When GdAl(BO3)2 (Ibam) is calculated with DFT (r2SCAN), the theoretical band gap E_g is 4.5 eV. When BiSb3O6 (P213) is calculated with hybrid DFT (HSE06), the theoretical band gap E_g is 4.2 eV. We ran hybrid DFT (HSE06) on Mg13Se7S6 (P63) and found that its theoretical band gap E_g is 4.0 eV. When GeSiS4 (I-4) is calculated with DD-r2SCANH with spin-orbit coupling, the theoretical band gap E_g is 4.1 eV. We ran DD-RSH-CAM on MgTiN2 (I-42d) and found that its theoretical band gap E_g is 3.9 eV. When Cs2Cd2InAlTe6 (C2) is calculated with hybrid DFT (HSE06), the theoretical band gap E_g is 2.1 eV. We ran DFT (r2SCAN) on Ti3MnCo4Sn3Sb (P-43m) and found that its theoretical band gap E_g is 0.0 eV. When K6Ta3Nb3O12(BO3)4 (P-62m) is calculated with DFT (r2SCAN), the theoretical band gap E_g is 2.9 eV. When Mg5Al6O14 (P-1) is calculated with DD-RSH-CAM, the theoretical band gap E_g is 8.8 eV. We ran hybrid DFT (HSE06) on Al4Rh2O9 (P-3c1) and found that its theoretical band gap E_g is 3.8 eV. Experiment gives Cs2LiVO4 (orthorhombic Cmc21) a band gap of 3.7 eV (powder, UV-vis-NIR diffuse reflectance). We ran DD-RSH-CAM with spin-orbit coupling on Cs2LiVO4 (I-4) and found that its theoretical band gap E_g is 7.7 eV. When Mg2GeS4 (Fd-3m) is calculated with G0W0 with spin-orbit coupling, the theoretical band gap E_g is 1.8 eV. In experiments on TiO2 (phase not stated), the band gap is 3.0 eV (bulk). We ran hybrid DFT (HSE06) on TiO2 (C2/m) and found that its theoretical band gap E_g is 4.5 eV. We ran hybrid DFT (HSE06) on La2TiNbO3N3 (P21) and found that its theoretical band gap E_g is 2.2 eV. When Cd4BeTe5 (I-4) is calculated with DD-RSH-CAM with spin-orbit coupling, the theoretical band gap E_g is 2.0 eV. When Cs4Cu2Cd5S8 (C2) is calculated with hybrid DFT (HSE06), the theoretical band gap E_g is 3.1 eV. When Na2GeS3 (P21/c) is calculated with hybrid DFT (HSE06), the theoretical band gap E_g is 3.6 eV. We ran hybrid DFT (HSE06) on Ag2Cr3Hf4Si3O24 (Pnc2) and found that its theoretical band gap E_g is 2.8 eV. We ran hybrid DFT (HSE06) on Sc2Ti5O13 (P-1) and found that its theoretical band gap E_g is 3.8 eV. Experimentally, Bi2O3 (α) has a band gap of 2.85 eV (indirect). When Bi2O3 (C2/c) is calculated with DD-RSH-CAM with spin-orbit coupling, the theoretical band gap E_g is 3.5 eV. In the lab, ZnCN2 (I-42d) shows a band gap of 4.32 eV (indirect gap). We ran DD-r2SCANH with spin-orbit coupling on ZnCN2 (R-3m) and found that its theoretical band gap E_g is 4.3 eV. When Cd4SeS3 (R3m) is calculated with r2SCAN+rVV10, the theoretical band gap E_g is 1.2 eV. When RbMgBO3 (P213) is calculated with hybrid DFT (HSE06), the theoretical band gap E_g is 6.2 eV. When LaPtIr2O6 (Cmmm) is calculated with DFT (r2SCAN), the theoretical band gap E_g is 0.0 eV.